Calculated properties

trigonal TiSnTe4 (P3m1), biaxially strained by -0.75% in the (0001) plane / rVV10 / computed band gap: 0.00 eV
rhombohedral LiNbO3 (R3c) / QSGW / computed band gap: 6.23 eV; vs experiment: optical gap = 3.81 eV (optical absorption)